LuFeO3 orthoferrite, (100) surface, t_film = 5.5 Å
functional: DFT (PBEsol)
remark: doubtful
WF: 4.23 eV
lab value: LuFeO3 (hexagonal, P63cm): work function = 4.6 eV (film, (001) face, UPS)

RhAl2 (P-62m), (10-10) surface, 6.1 Å film
functional: DFT (r2SCAN)
WF: 4.63 eV

VMoSi, film, in (10-10) orientation,, ca. 12 Å thick, in the ordered crystal's own setting
functional: DFT (PBEsol)
WF: 4.66 eV

NiCu2Al2, film, in (0001) orientation,, ~10 Å thick, indexed on the ordered crystal's axes, outermost Al replaced by Mg
functional: DFT (PBEsol)
WF: 4.16 eV

Rh3CuGa4 (I4/mmm), (100) surface, t_film = 10.1 Å
functional: DFT (r2SCAN)
WF: 4.83 eV

AgSn5 (Cmmm), (010) surface, 22.0 Å film
functional: MS-B86bl
WF: 4.05 eV

OsTlOCl4, As at the O position in a sheet, 1 of 4 replaced
functional: HSE12s+SOC
WF: 7.00 eV

TaSiTe (P4/nmm), sheet, 2 layers
functional: rVV10
WF: 4.34 eV

ScZnIn2, film, in (001) orientation,, thickness ≈ 7 Å, indexed as {0001} in the underlying hexagonal cell, Ga substituted for the outermost In
functional: DFT (r2SCAN)
WF: 3.84 eV

ZrRh2, film, in (100) orientation,, ca. 11 Å thick, outermost rhodium exchanged for arsenic
functional: hybrid DFT (HSE06)
WF: 4.03 eV

Ta4IrCo (P4/mcc), (101) surface, 5.9 Å film
functional: DFT (PBEsol)
WF: 4.39 eV

Ru2Co (P-6m2), (11-20) surface, t_film = 4.0 Å
functional: r²SCAN+rVV10
WF: 4.37 eV